{"compound": "AgAlTe2", "space_group": "Pmc21, no. 26", "experimental value": "AgAlTe2 (I-42d): volume = 29.31 Å³/atom (diffraction)", "method": "r2SCAN", "atomic volume [Å³/atom]": 30.7}
{"compound": "Na2Zn3As2Te", "space_group": "P63mc", "method": "r2SCAN with spin-orbit coupling", "electronic band gap E_g at the r²SCAN+SOC level [eV]": 0.82}
{"compound": "CaBrCl", "space_group": "Pmn21, no. 31", "method": "G0W0@r2SCAN (with r2SCAN's spin-orbit coupling added)", "theoretical lowest direct G₀W₀ quasiparticle gap including SOC [eV]": 6.81, "theoretical ΔE_g (direct minus fundamental, SOC-corrected G0W0) [eV]": 0.00}
{"compound": "Ca2WO5", "space_group": "Pna21, no. 33", "method": "r2SCAN", "theoretical min. direct gap [eV]": 3.65}
{"compound": "BaB2O4", "space_group": "Aea2, no. 41", "method": "r2SCAN", "formation energy per atom [eV/atom]": -2.88}
{"compound": "CaSb2Te4", "space_group": "R-3m, no. 166", "method": "r2SCAN, of the electrons alone", "birefringence magnitude": 0.905, "refraction index": 4.146}
{"compound": "Ca3Ir4Ga4", "space_group": "I-43m", "method": "r2SCAN", "theoretical density [g/cm³]": 8.77, "signed distance to the hull of all other phases (positive above) [meV atom⁻¹]": 3, "cohesion energy [eV/atom]": 4.86, "Fermi-level density of states [per eV per atom]": 0.39}
{"compound": "Ba7B16O31", "space_group": "C2", "method": "r2SCAN", "ε_s": 6.8}